Calculated properties

Compound, Symmetry, System, Functional, Remark, Result, experimental value
TiVO4, No. 7, -, PBEsol, -, lattice constant a 5.413 Å; lattice constant b 4.561 Å; lattice constant c 5.397 Å; density 4.484 g/cm³; mean distance to the nearest neighbour 1.852 Å; β of the conventional cell 115.2 °, -
double perovskite ScPb2SbO6, -, -, MACE-MPA-0 (machine-learned potential), -, volume 13.8 Å³ per atom, -
LiInPtSn, No. 216, -, PBEsol, -, elastic constant C44 36.19 GPa; Poisson's ratio (Hill average) 0.394; longitudinal speed of sound in a polycrystal 3.525 km/s; transverse speed of sound in a polycrystal 1.476 km/s; elastic Debye temperature 190.3 K, -
Mg2SnZnO4, No. 107, -, PET-OMat-S+D3(BJ) (machine-learned potential), -, volume 11.6 Å³ per atom, -
Bi2RuScO6, No. 123, -, PBEsol, -, net magnetic moment 0.11 μB per atom, -
indium(III) arsenide (InAs), -, "+2.25% biaxial strain in (110), no Poisson relaxation", r2SCAN, without LO-TO splitting, highest zone-center phonon frequency 199 cm⁻¹, "unstrained InAs (zinc blende, F-43m): highest zone-centre phonon 218.7 cm⁻¹ (300 K, micro-Raman backscattering)"
C54 TiSi2, Fddd, -2.4% biaxial strain in the (010) plane, PET-MAD-S 1.6 (machine-learned potential), -, "energy relative to the unstrained cell 22.09 meV/atom; mean in-plane stress, positive in tension -11.43 GPa", -
SbNbBi2I2, No. 187, -, PET-MAD-S 1.6 (machine-learned potential), doubtful: it includes the strain energy of another functional's geometry, formation energy 0.17 eV per atom, -